Simulation summary

TaNb (space group P2₁/m); optB86b-vdW; atomic volume 17.8 Å³/atom
Mn₂FeB₂ (space group Cmmm); DFT-PBEsol; atomic volume 8.6 Å³/atom
CsRbAlInO₄ (space group P2/m); DFT-PBEsol; atomic volume 14.6 Å³/atom
α-Hf, (101̄0) biaxial strain, ε = -0.5%; PET-MAD-S 1.6 (machine-learned potential); atomic volume 22.4 Å³/atom [measured: unstrained Hf (P63/mmc): volume 22.38 Å³/atom (diffraction)]
K2FeGeTe4 (space group I-42m), +1% uniaxial strain along [001]; DFT-PBEsol; atomic volume 31.2 Å³/atom
2H-CuAlO₂ (space group P6₃/mmc), (112̄0) biaxial strain, ε = -2.4%; r²SCAN+D3(BJ)-ATM; atomic volume 9.5 Å³/atom [measured: unstrained CuAlO2 (P63/mmc): volume 9.99 Å³/atom (diffraction)]
Ge₂HfN₄ (space group R3m); DFT-r2SCAN; atomic volume 11.2 Å³/atom
KMg2BO3Cl2 (space group R32); SevenNet-l3i5+D3(BJ) (machine-learned potential); atomic volume 21.2 Å³/atom
ZrTe₂ (space group R3̄m); rVV10; atomic volume 31.9 Å³/atom
Mg₃BN₃ (space group P4/mmm), (001) biaxial strain, ε = -3%; PET-MAD-S 1.6 (machine-learned potential); atomic volume 10.2 Å³/atom [measured: unstrained Mg3BN3 (P63/mmc): volume 12.46 Å³/atom (diffraction)]
KS (space group P6₃/mmc); r²SCAN+D3(BJ); atomic volume 29.0 Å³/atom
CoPt2Ni (space group P4/mmm); MACE-MPA-0 (machine-learned potential); atomic volume 13.5 Å³/atom